First-principles data

Within r2SCAN+D3(BJ), Mg substituting for Ag in AgNCO (space group P21/m) (1 in 8) is found to have a substitutional energy of -2.02 eV.
Within PET-MAD-S 1.6 (machine-learned potential), Ag<sub>3</sub>Cu<sub>2</sub>Al<sub>3</sub> (space group #156) is found to have a volume per atom of 15.3 Å3/atom.
Within r2SCAN meta-GGA, neutral interstitial H in CoCrFeO<sub>4</sub> (space group #74) (vs. pure elements, 28 atoms/cell) (remark: not the ground state) is found to have an energy of formation of 0.45 eV.
Within BEEF-vdW, Sc substituting for Zr (site 4 of 6) in Zr<sub>10</sub>IrSb<sub>5</sub> (space group #5) (substituted fraction x = 1/20) is found to have a substitutional energy of -0.08 eV.
Within DFT (PBEsol), Ti<sub>2</sub>PdCu<sub>2</sub>(110) surface (space group #129) (4.5 Å slab) is found to have a surface energy γ of 1.84 J/m2.
Zn substituting for Ga in GaAlTe<sub>2</sub> (space group #187) (substituted fraction x = 1/8) was studied in rVV10 (remark: doubtful), where its total spin magnetic moment of the cell equals 0.474 Bohr magnetons and its largest local spin magnetic moment μ<sub>spin</sub> equals 0.022 Bohr magnetons.
Within r2SCAN+rVV10, iridium monosilicide(100) surface (space group #14) (4.2 Å slab) (remark: doubtful: it includes the strain energy of another functional's geometry) is found to have a surface energy γ of 1.88 J/m2.
InAlBi<sub>2</sub>(110) surface (space group #122) (4.6 Å slab) was studied in HSE06 hybrid DFT, where its electron affinity (EA) equals 3.46 eV.
Within DFT-LDA, a neutral Rh antisite on the Mn site in MnRh<sub>5</sub>Cu<sub>2</sub> (space group #139) (supercell size: 32 atoms) is found to have a density of states within about 0.4 eV of the Fermi energy of 1.156 states/eV per atom, a spin polarization near the Fermi level of 15.17 %, a total spin magnetic moment of the cell of 6.061 Bohr magnetons and a largest local spin magnetic moment μ<sub>spin</sub> of 2.572 Bohr magnetons.
Within DFT (PBEsol), a (11-20)-oriented film of TiAuAl (thickness ≈ 11 Å, Sn substituted for the outermost Al) is found to have an average distance from each atom to its closest neighbor of 2.645 Å, a thickness excluding van der Waals radii of 9.389 Å and a nearest-neighbor distance between a substituted site and the rest of the film of 2.766 Å.
Ti<sub>4</sub>Fe<sub>2</sub>Ir<sub>4</sub>Pd<sub>2</sub>Zn<sub>3</sub>Ga (space group #42) was studied in MACE-MPA-0 (machine-learned potential), where its transverse sound velocity v<sub>t</sub> of the polycrystalline aggregate equals 2.096 km s⁻¹ and its Debye temperature from elastic constants equals 291.3 K.
The (100) surface of ZrAu2 (space group I4/mmm) (3.5 Å film) was studied in BEEF-vdW, where its calculated energy gap equals 0.00 eV.
A neutral Ar interstitial in RbGeF2Cl (space group P21/m) (40-atom cell, from the pure elements) was studied in DFT-LDA (remark: doubtful: it includes the strain energy of another functional's geometry), where its energy of formation equals 0.33 eV.
Within r2SCAN meta-GGA, a (010)-oriented film of Hf<sub>2</sub>CuGe (ca. 8 Å thick, in the ordered crystal's own setting, outermost Cu sites occupied by Zn) is found to have a density of states within about 0.2 eV of the Fermi energy of 0.764 states/eV per atom.
In experiments on undoped Bi4Si3O12 (I-43d), the optical gap is 4.35 eV (single crystal, transmission cut-off wavelength). Pd substituting for Si in bismuth orthosilicate (space group #220) (substituted fraction x = 1/6) was studied in DD-PBE0 (remark: doubtful), where its calculated widest DOS gap near the Fermi level E<sub>F</sub> equals 2.268 eV.
Within MACE-MPA-0 (machine-learned potential), SrRh2Zn2 (space group I4/mmm) is found to have a G<sub>H</sub> of 26.42 GPa, a VRH Young's modulus of 70.66 GPa, a stiffness matrix element C11 of 108.4 GPa, a stiffness matrix element C12 of 31.46 GPa, a stiffness matrix element C13 of 69.85 GPa and a stiffness matrix element C33 of 114.5 GPa.
Within PET-OMAD-S (machine-learned potential), AgTeSe<sub>4</sub> (space group #13) (remark: doubtful: it relaxed to a cell whose proportions differ from the given one's by over 8%) is found to have a bulk modulus B of 41 GPa.
Within DFT (PBEsol), Li<sub>3</sub>Al<sub>2</sub>GaS<sub>6</sub> (space group #8) (remark: doubtful) is found to have a harmonic mean of the directional hole effective masses of 0.609 mₑ.
cesium lead triiodide(110) surface (space group #63) (9.0 Å slab) was studied in HSE06 hybrid DFT, where its average distance from each atom to its closest neighbor equals 3.216 Å, its slab thickness d between the centres of the outermost atoms equals 7.691 Å and its shortest interatomic contact equals 3.010 Å.
Within PET-MAD-S 1.6 (machine-learned potential), Sn4Hg2Se3Te3 (space group Pm) is found to have a volume per atom of 31.6 Å3/atom.
Within DFT (PBEsol), La substituting for U in UCu2Si2 (space group I4/mmm) (1 in 5) is found to have a cell parameter a of 3.953 Å, a unit-cell edge length c of 9.864 Å, a ⟨d<sub>NN</sub>⟩ (dopant site, 16-fold coordination) of 3.110 Å and a volumetric strain based on volume per atom of 2.024 %.
A neutral Al vacancy defect in Ni<sub>2</sub>ZnAl<sub>2</sub> (space group #164) (vs. pure elements, 30 atoms/cell) was studied in r2SCAN meta-GGA, where its energy of formation equals 3.26 eV.
An isolated sheet of copper iodide was studied in r2SCAN+D3(BJ)-ATM, where its VBM depth below vacuum equals 4.92 eV.
CoNi<sub>4</sub>Al<sub>3</sub> (space group #65) was studied in DFT (PBEsol), where its ρ equals 6.902 g/cm3, its average distance from each atom to its closest neighbor equals 2.421 Å, its cell parameter a equals 6.630 Å, its cell length b equals 7.348 Å, its unit-cell edge length c equals 3.700 Å and its mean bond length at the Co site for 8-fold coordination equals 2.460 Å.